## Al2As2ORb2 in C2/m
PBEsol+D3(BJ) results
remark: doubtful
hole effective mass (harmonic mean over directions): 0.495 m0

## Ga5N6Sc in Pmm2
LAK results
CBM effective mass: 0.25 m0

## Sr4SiGe3 in Cm
HSE06 results
near-Fermi-level density of states (DOS, window half-width ≈ 0.2 eV): 0.255 states/eV per atom

## Al4Ge2NiY in R-3m
HSE06 results
near-Fermi-level density of states (DOS, window half-width ≈ 0.2 eV): 0.146 states/eV per atom

## D023 InPd3
r²SCAN results
near-Fermi-level density of states (DOS, window half-width ≈ 0.2 eV): 0.353 states/eV per atom

## Ta2GaC MAX phase in P63/mmc, at 4 GPa
rSCAN results
near-Fermi-level density of states (DOS, window half-width ≈ 0.2 eV): 0.347 states/eV per atom

## HgSe7TeZn7 in P3m1, -1% uniaxial strain along [0001]
PBEsol results
remark: doubtful: the gap is so narrow that the bands may be inverted
hole effective mass (harmonic mean over directions): 0.243 m0

## C10H8BrAs3O2 in P2_1/m
r²SCAN+rVV10 results
hole effective mass (harmonic mean over directions): 1.365 m0

## Sc2SiTe5Y3 in C2/m, +0.8% biaxial strain in the (010) plane
r²SCAN results
longest Si bond length in the first coordination shell: 2.991 Å
(010) out-of-plane strain: -0.249 %

## Mo3ReSn4W4 in Amm2
r²SCAN+rVV10 results
near-Fermi-level density of states (DOS, window half-width ≈ 0.4 eV): 0.392 states/eV per atom

## AlTiZn in P6_3/mmc, -1% uniaxial strain along [1-100]
PBEsol results
remark: doubtful
near-Fermi-level density of states (DOS, window half-width ≈ 0.2 eV): 0.508 states/eV per atom

## Cd6Pb2SSe7 in Cm
HSE06 results
crystal density: 7.037 g/cm³
mean nearest-neighbor separation: 2.725 Å
cell length a: 14.20 Å
b: 8.208 Å
c lattice constant: 8.358 Å
conventional unit cell angle β: 125.8 degrees

## IrO2 in P4_2/mnm
r²SCAN results
volume per atom: 10.8 A^3/atom
measured: volume 10.68 Å³/atom (diffraction)

## CsF6KTe in P312
DD-RSH-CAM results
computed bandgap energy: 8.42 eV

## GeO6Sr2V in Fm-3m, +2.25% shear strain between [001] and [110]
PET-OMat-S (machine-learned potential) results
strain energy Es: 1.680 meV/atom
shear stress: 2.430 GPa

## Zr4FeN2 in Cmcm, spins ferromagnetic
HSEsol results
remark: doubtful
largest local magnetic moment (spin contribution): 2.196 Bohr magnetons